| Compound | Symmetry | System | Theory | Remark | Result | measured |
|---|---|---|---|---|---|---|
| TiNbMoCu | F-43m | - | HSE06 hybrid DFT | - | formation enthalpy 0.03 eV atom⁻¹ | - |
| orthorhombic Cu2HgPbS2Te2 | #42 | - | DFT (PBEsol) | without LO-TO splitting | maximum zone-center phonon frequency (no LO-TO splitting) 267 cm^-1 | - |
| spinel ZnGa2O4 | Fd-3m | - | PET-OMat-S (machine-learned potential) | - | lattice thermal conductivity at 300 K, averaged over x, y and z 18.51 W/(m K); direction-averaged lattice contribution to the thermal conductivity at 300 K with every element isotopically pure 18.79 W/(m K) | thermal conductivity 22.1 W/(m K) (spinel, single crystal, 298 K) |
| tetragonal Cl4Cs2I2Te | #139 | - | r2SCAN meta-GGA | - | wavenumber of the lowest-lying optical phonon at the Brillouin zone centre (negative if imaginary) 13.80 cm^-1; relative permittivity εr (electronic contribution, averaged over directions) 3.789; directionally averaged long-wavelength refractive index 1.947; birefringence Δn (ne − no) 0.295 | - |
| GaB2P2Sb | P3m1 | - | HSE06 hybrid DFT | - | computed band gap Eg 0.89 eV | - |
| monoclinic Au2GeMg2Si3Sr2 | #5 | - | HSE06 hybrid DFT | - | D(E) averaged from about 0.2 eV below to about 0.2 eV above EF 0.203 states/eV per atom | - |
| SiGe3 | R3m | +3% biaxial strain in the (0001) plane | DFT (PBEsol) | - | average volume per atom 23.1 A^3/atom | - |
| MgHfN2 | R-3m | at 7.5 GPa | HSE06 hybrid DFT | - | computed band gap Eg 2.17 eV | - |
| tetragonal AlBGaInP4 | #82 | - | DFT (PBEsol) | - | average volume per atom 18.8 A^3/atom | - |
| rhombohedral Ca2GeI6 | #166 | in the Sr2GeI6 lattice | rVV10 | without LO-TO splitting | maximum zone-center phonon frequency (no LO-TO splitting) 209 cm^-1 | - |
| tetragonal AlCo4In5Ni2 | #139 | - | BEEF-vdW | - | D(E) averaged from about 0.4 eV below to about 0.4 eV above EF 0.723 states/eV per atom | - |
| hexagonal Al3Pt | #194 | - | r2SCAN meta-GGA | - | average volume per atom 15.8 A^3/atom | - |
| Ga2PAs | P3m1 | -0.5% biaxial strain in the (0001) plane | SevenNet-0 (machine-learned potential) | - | strain energy per atom 0.415 meV/atom; mean in-plane normal stress in the tension-positive convention -0.603 GPa | - |
| orthorhombic ClLaSe | #62 | - | DFT (PBEsol) | - | average volume per atom 24.3 A^3/atom | - |
| trigonal La2O2Te | #164 | - | r2SCAN meta-GGA | - | average volume per atom 22.7 A^3/atom | La2O2Te (I4/mmm): volume 22.26 Å³/atom (diffraction) |
| rhombohedral GePd3Sr2 | #166 | - | vdW-DF-cx | - | D(E) averaged from about 0.2 eV below to about 0.2 eV above EF 0.438 states/eV per atom | - |
| tetragonal GeNi3Si2 | #99 | - | MACE-MPA-0 (machine-learned potential) | - | Hill shear modulus 22.64 GPa; Hill-averaged Young's modulus 64.27 GPa; single-crystal elastic constant C11 185.6 GPa; single-crystal elastic constant C12 69.69 GPa; single-crystal elastic constant C13 119.6 GPa; single-crystal elastic constant C33 255.5 GPa | - |
| stannite-type Cu2S4SnZn | - | - | mBEEF | - | computed Eg^dir 0.389 eV | - |
| trigonal AlB7N8 | #156 | under biaxial strain of -0.5% in the (0001) plane | DFT (PBEsol) | - | strain energy per atom 1.020 meV/atom; mean in-plane normal stress in the tension-positive convention -4.659 GPa | - |
| MgYAlGe2 | P3m1 | - | HSE03 | - | computed band gap Eg 0.00 eV | - |
| Ta4W | R-3m | on the lattice of V4W | DFT (PBEsol) | - | D(E) averaged from about 0.2 eV below to about 0.2 eV above EF 0.783 states/eV per atom | - |
| tetragonal AsGa4P2Sb | #121 | - | r2SCAN meta-GGA | without LO-TO splitting | maximum zone-center phonon frequency (no LO-TO splitting) 338 cm^-1 | - |
| rhombohedral In2S3Sb2Se3 | #160 | - | rVV10 | - | formation enthalpy -0.41 eV atom⁻¹ | - |
| orthorhombic As3BiIn4 | #38 | - | DFT-LDA | - | average volume per atom 29.7 A^3/atom | - |
| rhombohedral In2LaO6Sc | #148 | +1.6% [11-20] uniaxial strain, lateral dimensions fixed | r2SCAN meta-GGA | - | strain energy per atom 2.851 meV/atom; uniaxial stress (+ tensile, − compressive) 3.729 GPa | - |
| trigonal As3B3GaSb | #156 | - | DFT-LDA | - | wavenumber of the lowest-lying optical phonon at the Brillouin zone centre (negative if imaginary) 62.57 cm^-1 | - |
| Hg4MgZnSeTe5 | Cm | - | DFT (PBEsol) | - | formation enthalpy -0.32 eV atom⁻¹ | - |
| tetragonal AgCrNi2 | #123 | 5 GPa | MACE-MPA-0 (machine-learned potential) | - | average volume per atom 12.6 A^3/atom | - |
| HgGaBr4 | P-1 | at 3 GPa | r2SCAN+D3(BJ) | - | length of lattice vector a 6.416 Å; b lattice parameter 6.383 Å; unit-cell edge length c 9.420 Å; mass density 6.024 g/cm^3; mean nearest-neighbour distance 2.359 Å; minimum first-shell coordination distance d_min of Hg 2.554 Å | - |
| 2H-AlN | - | [0001]–[1-100] shear strain: +2.25% | DFT (PBEsol) | - | strain energy per atom 1.836 meV/atom; shear stress 2.492 GPa | - |
| CaC2N2SeS | P-1 | - | DFT (PBEsol) | doubtful: it relaxed to a cell whose proportions differ from the given one's by over 8% | relative permittivity εr (electronic contribution, averaged over directions) 4.075; directionally averaged long-wavelength refractive index 2.019 | - |
| cubic CdInLaY | #216 | - | MS2 | - | formation enthalpy -0.48 eV atom⁻¹ | - |